We ran PBEsol on monoclinic NiPdSi2 in P21, monoclinic (at 12 GPa) and found that its lattice constant a is 4.408 Å, its lattice constant b is 4.777 Å, its lattice constant c is 4.528 Å, its density is 7.715 g/cm³, its mean distance to the nearest neighbour is 2.364 Å and its shortest distance from Ni to its first shell of neighbours is 2.356 Å.
We ran PBEsol on tetragonal MgLaAlO4 in I4mm, tetragonal and found that its energy of formation is -2.6 eV/atom.
We ran LDA on bcc tantalum and found that its density of states within about 0.2 eV of the Fermi level is 1.280 states/eV per atom and its mean Fermi velocity is 6.327 10⁵ m/s.
When In2Al3NP4 in Cm (-2% biaxial strain in the (010) plane) is calculated with GFN1-xTB (tight binding), the volume is 21 Å³/atom.
We ran LDA on rhombohedral SrMgO2 in R-3m, rhombohedral and found that its lowest optical phonon at the zone centre (negative if imaginary) is 162.9 cm⁻¹, its mean electronic relative permittivity is 3.821, its long-wavelength refractive index (mean over directions) is 1.955 and its birefringence (extraordinary less ordinary index) is 0.003.
Experiment gives HgO (Pnma) a band gap of 2.19 eV (powder, photoconductivity). When cinnabar-type mercuric oxide is calculated with PBE0, the calculated band gap is 3.0 eV.
Experiment gives TiO2 (Pbca) a band gap of 3.0 eV (brookite). When brookite titanium dioxide is calculated with PBE+U, the calculated smallest direct gap is 2.672 eV.
When cubic CuHf in Pm-3m, cubic is calculated with PBEsol (remark: without LO-TO splitting), the top optical phonon is 149 cm-1.
We ran PBEsol on In2Al3P5 in Imm2 and found that its longest distance from P to its first shell of neighbours is 2.541 Å.
When hexagonal Au2CuSn3 in P63/mcm, hexagonal is calculated with PET-MAD-S 1.6 (machine-learned potential), the energy of formation is -0.1 eV/atom.
Experiment gives Mo2Se3Te (alloy, P63/mmc) an optical gap of 1.42 eV (1 layer, photoluminescence peak). We ran HSE06 on Mo2Se3Te in P3m1 (-3% biaxial strain in the (0001) plane) and found that its calculated smallest direct gap is 1.556 eV.
When trigonal GeSi5 in P3m1, trigonal (+1% biaxial strain in the (0001) plane) is calculated with PBE, the hole mass (harmonic mean over directions) is 0.211 m_e, the energy relative to the unstrained cell is 2.686 meV/atom and the mean in-plane stress, positive in tension is 2.031 GPa.
We ran PET-OMAD-S (machine-learned potential) on rhombohedral ordered AlP0.75Sb0.25 in R3m, rhombohedral and found that its lowest optical phonon at the zone centre (negative if imaginary) is 51.68 cm⁻¹.
We ran PBEsol on monoclinic HfMoO5 in C2/m, monoclinic (-2.4% uniaxial strain along [100]) and found that its volume is 14 Å³/atom.
We ran r²SCAN on PdAuAg6 in P4/mmm (-1% uniaxial strain along [001]) and found that its calculated band gap is 0.0 eV.
When monoclinic HfGe2SiO8 in Pm, monoclinic (on the lattice of HfTi2SiO8) is calculated with vdW-DF2, the mean electron mass is 0.24 m_e.